Simulation summary

Task: estimate the HSE06+D3 result for BClBrI in P21/m (+1% biaxial strain in the (010) plane).
Answer: average volume per atom 37.2 Å³/atom

Q: What does rigid-ion Morse (force field) give for Zn2SnSiO6 in R3?
A: The average volume per atom is 9.9 Å³/atom.

Q: What does SevenNet-0 (machine-learned potential) give for CsRb2IrO4 in I-4m2?
A: The average volume per atom is 22.3 Å³/atom.

Task: estimate the r²SCAN result for Zn2SSe in Cm.
Answer: average volume per atom 21.1 Å³/atom

In experiments on C5FeO5 (C2/c) at ambient pressure, the volume is 16.01 Å³/atom (diffraction).
Q: What does PET-MAD-S 1.6+D3(BJ) (machine-learned potential) give for C5FeO5 in C2/c (external pressure of 1 GPa)?
A: The average volume per atom is 13.9 Å³/atom.

Q: What does r²SCAN give for Cd2SnPbP3Sb in P1?
A: The average volume per atom is 28.4 Å³/atom.

Q: What does r²SCAN give for AlB2 in P6/mmm (ε_[1-100] = -1%, uniaxial)?
A: The average volume per atom is 8.4 Å³/atom.

Task: estimate the PBEsol result for B7N3As2Sb2 in R3m.
Answer: average volume per atom 11.5 Å³/atom

Task: estimate the r2SCAN+D3(BJ)-ATM result for Y4SeTe2 in R-3m.
Answer: average volume per atom 28.7 Å³/atom

Q: What does PET-OMat-S (machine-learned potential) give for Mn4Pt5 in I4/mmm (remark: not the ground state)?
A: The average volume per atom is 15.1 Å³/atom.

Task: estimate the PET-OMat-S (machine-learned potential) result for HfTaTi2O8 in C2/m.
Answer: average volume per atom 11.6 Å³/atom

Task: estimate the HSE06 result for Zr2O in P-3m1.
Answer: average volume per atom 15.9 Å³/atom

Task: estimate the r²SCAN result for SrPdP in P63/mmc.
Answer: average volume per atom 22.1 Å³/atom

Task: estimate the PBEsol result for Nb10Sn7 in P-31m.
Answer: average volume per atom 19.2 Å³/atom

Q: What does PBEsol give for Pb3CdSeTe3 in Cm (under biaxial strain of +2% in the (001) plane)?
A: The average volume per atom is 31.1 Å³/atom.

When unstrained C4H16B5NO11 (P1) is measured, the volume is 9.50 Å³/atom (120 K, diffraction).
Q: What does rVV10 give for C4H16B5NO11 in P1 (under biaxial strain of +1.5% in the (001) plane) (remark: doubtful: the cell isn't fully relaxed)?
A: The average volume per atom is 9.5 Å³/atom.

Q: What does PBEsol give for NiCo4Ge2 in R-3m (under biaxial strain of +0.75% in the (0001) plane)?
A: The average volume per atom is 11.9 Å³/atom.

Task: estimate the WC result for Sc4CP2 in I4/mmm.
Answer: average volume per atom 17.4 Å³/atom

When SrP (P-62m) is measured, the volume is 28.14 Å³/atom (diffraction).
Q: What does PBEsol give for SrP in C2/m?
A: The average volume per atom is 30.0 Å³/atom.

When unstrained S (Fddd) is measured, the volume is 26.15 Å³/atom (293 K, diffraction).
Task: estimate the r2SCAN+D3(BJ) result for S in C2/c (under biaxial strain of -1.5% in the (100) plane).
Answer: average volume per atom 24.9 Å³/atom

Task: estimate the r²SCAN result for Ge4SPoTe2 in Fmm2 (under biaxial strain of +2.4% in the (001) plane).
Answer: average volume per atom 28.1 Å³/atom

Q: What does HSE06 give for Fe3Ni2 in R-3m?
A: The average volume per atom is 12.2 Å³/atom.

Task: estimate the PBEsol result for NiPtZn10 in Imm2.
Answer: average volume per atom 13.4 Å³/atom

Q: What does HSE06 give for Al5Sb3As2 in C2?
A: The average volume per atom is 26.6 Å³/atom.